HSEsol gives CdZrZn (space group P4/nmm) a cell volume per atom of 19 Å^3/atom.
GGA-PBEsol predicts that MgNiCu (space group Imma) has a cell volume per atom of 13 Å^3/atom.
HSE06 hybrid DFT predicts that YScAu (space group I4mm) has a cell volume per atom of 25 Å^3/atom.
PET-OMat-S (machine-learned potential) gives Rb2HgGeSe4 (space group I-42m) (-1% biaxial strain in the (100) plane) a cell volume per atom of 31 Å^3/atom.
vdW-DF3-opt2 gives CaZrPt$_2$Sn (space group I$\bar{4}$m2) a cell volume per atom of 22 Å^3/atom.
HSE06 hybrid DFT predicts that Rh$_7$Ga (space group Fm$\bar{3}$m) (+0.8% uniaxial strain along [001]) has a cell volume per atom of 14 Å^3/atom.
HSE06 hybrid DFT gives CdZn4Se4Te (space group R3m) a cell volume per atom of 25 Å^3/atom.
r2SCAN meta-GGA predicts that HfTiN$_2$S (space group I4mm) (+0.5% biaxial strain in the (001) plane) has a cell volume per atom of 18 Å^3/atom.
r2SCAN+SOC predicts that CaYPtGa (space group Amm2) has a cell volume per atom of 24 Å^3/atom.
PET-OMat-S (machine-learned potential) predicts that Sc$_2$SbBi (space group P6$_3$/mmc) (at 1 GPa) has a cell volume per atom of 26 Å^3/atom.
When SrMg4 (P63/mmc) is measured, the volume is 30.15 Å³/atom (diffraction). HSE06 hybrid DFT gives SrMg$_4$ (space group I4/m) a cell volume per atom of 28 Å^3/atom.
GGA-PBEsol gives K$_2$PdS$_2$ (space group Cmc2$_1$) a cell volume per atom of 24 Å^3/atom.